Computed values

At the r2SCAN meta-GGA level, LiBr·H2O (Cmcm, No. 63) shows a calculated electronic band gap of 5.1 eV.
When Ga8O18B4 (C2/m) is measured, the band gap is 4.46 eV (powder, hydrothermal synthesis). At the DD-r2SCANH with spin-orbit coupling level, Ga8O18B4 (Cm, No. 8) shows a calculated electronic band gap of 6.8 eV.
At the r2SCAN meta-GGA level, stannite Cu2CdSiTe4 (I-42m) shows a calculated electronic band gap of 0.8 eV.
As measured, BaHf0.5Ti0.5O3 (alloy, amorphous) has an optical gap of 4.6 eV (film, spectroscopic ellipsometry). At the HSE06 hybrid DFT level, barium hafnium titanium oxide (Ba2HfTiO6) (Fm-3m, No. 225) shows a calculated electronic band gap of 4.0 eV.
According to HSE06 hybrid DFT, Cs2SnSe3 (C2/m) has a calculated electronic band gap of 2.8 eV.
As measured, TiZnO3 (R-3) has a band gap of 3.1 eV. According to HSE06 hybrid DFT, ilmenite-type TiZnO3 has a calculated electronic band gap of 4.9 eV.
According to r2SCAN+rVV10, CsHf2Te6 (Immm) has a calculated electronic band gap of 0.0 eV.
According to r2SCAN meta-GGA, GdTeCl (Pmmn, No. 59) has a calculated electronic band gap of 1.5 eV.
Experiment gives VO2 (P21/c) a band gap of 0.7 eV (monoclinic M1, approximate, insulating phase below 68 C). According to r2SCAN+U, VO2(M1) (P21/c, No. 14) has a calculated electronic band gap of 0.5 eV.
According to DD-RSH-CAM with spin-orbit coupling, SrN6 (Fddd, No. 70) has a calculated electronic band gap of 7.0 eV.
At the HSE06 with spin-orbit coupling level, HgAg2GeTe3Se (Cm, No. 8) shows a calculated electronic band gap of 0.3 eV.
At the DD-RSH-CAM with spin-orbit coupling level, mercury zinc telluride (HgZn2Te3) (Cc, No. 9) shows a calculated electronic band gap of 1.4 eV.
According to G0W0 with spin-orbit coupling, Ge2Te3 (C2/m, No. 12) has a calculated electronic band gap of 1.4 eV.
According to HSE06 hybrid DFT, calcium hafnium nitride (Ca4HfN4) (P-1, No. 2) has a calculated electronic band gap of 2.1 eV.
At the r2SCAN meta-GGA level, ScAl2CON (R-3m) shows a calculated electronic band gap of 0.4 eV.
According to TASK, In2AsP (P-4m2, No. 115) has a calculated electronic band gap of 1.2 eV.
At the r2SCAN meta-GGA level, HfTa3C4 (Pm-3m) shows a calculated electronic band gap of 0.0 eV.
Experiment gives InAs (wurtzite, P63mc) a band gap of 0.48 eV (nanostructure, 10 K, polarized photocurrent spectroscopy). According to G0W0 with spin-orbit coupling, wurtzite InAs (P63mc, No. 186) has a calculated electronic band gap of 0.5 eV.
At the r2SCAN+rVV10 level, orthorhombic FeS2 shows a calculated electronic band gap of 1.4 eV.
At the HSE06 hybrid DFT level, strontium magnesium zinc oxide (SrMg14ZnO16) (I4/mmm, No. 139) shows a calculated electronic band gap of 5.3 eV.
At the an optimally tuned hybrid level, monoclinic Mg2B2O5 shows a calculated electronic band gap of 9.4 eV.
At the r2SCAN meta-GGA level, Er4Ni3Ga (Pmm2) (remark: 4f levels left out) shows a calculated electronic band gap of 0.0 eV.
At the r2SCAN meta-GGA level, lithium titanium nitride (LiTi3N2) (P63/mmc, No. 194) shows a calculated electronic band gap of 0.0 eV.
At the r2SCAN meta-GGA level, Cu5S4 (I-42m) shows a calculated electronic band gap of 0.0 eV.